DFT results

PBEsol run on Ni2UGe2 (I4/mmm) (remark: not the ground state) finished: density = 10.81 g/cc, average nearest-neighbor distance = 2.476 Å, a = 3.996 Å, c-axis lattice parameter = 9.634 Å, average Ni-site bond length (4 nearest neighbors) = 2.327 Å [expt.: a = 4.106, c = 9.464 Å (diffraction)]
r2SCAN run on PtMn3 (Pm-3m), collinear up-up-down state finished: magnetic moment per atom = 0.83 Bohr magnetons per atom
WC run on CsPbBr3 (R-3c) (remark: doubtful: it includes the strain energy of another functional's geometry) finished: energy relative to the Pnma phase = 5.15 meV/atom
rVV10 run on ZrS2 (P63mc) finished: G_VRH = 20.72 GPa, polycrystalline Young's modulus (Hill) = 52.67 GPa, C11 = 130.1 GPa, C12 = 28.23 GPa, C13 = 12.03 GPa
PBEsol run on Cu2Fe (P21/m) (remark: not the ground state) finished: average volume per atom = 11.4 Å³/atom
PET-MAD-S 1.6 (machine-learned potential) run on MoZr4N4 (I4/m) finished: average volume per atom = 12.8 Å³/atom
rev-vdW-DF2 run on hexagonal Ge2Sb2Te5 (P-3m1), [1-100]–[0001] shear strain: +1.5% (remark: doubtful: the k-mesh, or the interpolation on it, may be too coarse) finished: D(E) averaged from about 0.2 eV below to about 0.2 eV above E_F = 0.111 states/eV per atom
PBEsol run on KNaTa2O6 (Amm2) finished: G_VRH = 118.8 GPa, polycrystalline Young's modulus (Hill) = 298.6 GPa, ν_VRH = 0.257, polycrystalline longitudinal sound velocity = 7.251 km/s, v_t (polycrystal) = 4.148 km/s
TASK run on C2H6Zn (P21/c), P = 2 GPa (remark: doubtful) finished: hole conductivity effective mass (directional harmonic mean) = 2.070 m₀
PET-OMat-S (machine-learned potential) run on GaPt6Ge (I-42m), -1.6% (001) biaxial strain finished: average volume per atom = 15.3 Å³/atom
PBEsol run on PtBaN (P42/mmc) finished: D(E) averaged from about 0.2 eV below to about 0.2 eV above E_F = 0.282 states/eV per atom
PBEsol+SOC run on NiCaO2 (P4/mmm), P = 8 GPa (remark: doubtful) finished: largest atomic spin magnetic moment = 0.323 Bohr magnetons
r2SCAN run on Cu4CdSrO6 (Pmm2) finished: calculated electronic band gap = 0.00 eV
PBEsol run on LiNO3 (R-3c), +1.5% uniaxial strain along [1-100], other dimensions held finished: average nearest-neighbor distance = 1.435 Å, shortest N–neighbor distance in the first coordination shell = 1.261 Å, distance from nitrogen to the furthest atom in its first coordination sphere = 1.261 Å
rVV10 run on FeGe2 (I4/mcm) (remark: doubtful: the average over energy may be far from the value at the Fermi level itself, and can even change the other way) finished: D(E) averaged from about 0.2 eV below to about 0.2 eV above E_F = 0.483 states/eV per atom
HSE06 run on Al2Cu3RhNb2 (P3m1) finished: average volume per atom = 14.6 Å³/atom
PET-MAD-S 1.6 (machine-learned potential) run on CdGa2ZnBa (I-4m2) finished: G_VRH = 27.86 GPa, polycrystalline Young's modulus (Hill) = 69.98 GPa, C11 = 84.48 GPa, C12 = 19.12 GPa, C13 = 38.44 GPa, C33 = 69.36 GPa
PBEsol run on AlBN2 (P-4m2), -3% (110) biaxial strain finished: lowest optical-branch frequency at the BZ center (negative for an imaginary mode) = 226.4 cm-1, orientationally averaged electronic relative permittivity ε_r,∞ = 4.764, polarization-averaged long-wavelength refractive index = 2.183
PBEsol run on BiIn (P-6m2), -2% [0001] uniaxial strain finished: ⟨v_F⟩ = 10.07 10⁵ m/s, applied uniaxial stress (σ > 0 for tension) = -0.176 GPa
PBEsol run on Eu2STe (P4/mmm), +2% [100] uniaxial strain (remark: doubtful: the average over energy may be far from the value at the Fermi level itself, and can even change the other way) finished: D(E) averaged from about 0.2 eV below to about 0.2 eV above E_F = 2.130 states/eV per atom
r2SCAN run on GaAlZn8 (C2/m), -1% (001) biaxial strain finished: distance from zinc to the furthest atom in its first coordination sphere = 2.825 Å, out-of-plane strain normal to (001) = 0.871 %
GFN1-xTB (tight binding) run on Pb7SSe5Te (R3m), +1.5% [0001] uniaxial strain finished: average volume per atom = 26.4 Å³/atom
RS-DDH run on Ga2Li2S3Te (C2) finished: calculated minimum direct band gap = 3.756 eV
MACE-MPA-0 (machine-learned potential) run on Cd2Hg2S3Se (Pmm2) finished: average volume per atom = 27.7 Å³/atom
LDA run on SnNiRu2 (P4/mmm) finished: heat of formation = 0.12 eV/atom
rev-vdW-DF2 run on SnSSe (Pm) finished: heat of formation = -0.42 eV/atom
r2SCAN run on InCoFe (I4mm) (remark: without LO-TO splitting) finished: maximum zone-center phonon frequency (no LO-TO splitting) = 267 cm-1
PBEsol run on Pd3ScIn2 (P4/mmm) (remark: without LO-TO splitting) finished: maximum zone-center phonon frequency (no LO-TO splitting) = 246 cm-1
r²SCAN+rVV10 run on CO2-III (Cmce) (remark: doubtful: it includes the strain energy of another functional's geometry) finished: energy relative to the Pa-3 phase = 8.22 meV/atom
HSE06 run on MgHg4Zn3Se8 (P3m1) finished: calculated minimum direct band gap = 0.826 eV
GW (G0W0@PBEsol) run on rutile SnO2 (P42/mnm) finished: calculated minimum direct band gap = 2.427 eV [expt.: band gap = 3.5 eV (n-type electrode)]
PBEsol+DMFT run on Al3TaTi2 (Cmmm), -2.4% [100] uniaxial strain finished: long-time d-shell moment in the paramagnet (maximum over sites) = 0.218 Bohr magnetons, instantaneous d-shell moment (maximum over sites) = 1.632 Bohr magnetons, quasiparticle mass enhancement = 1.165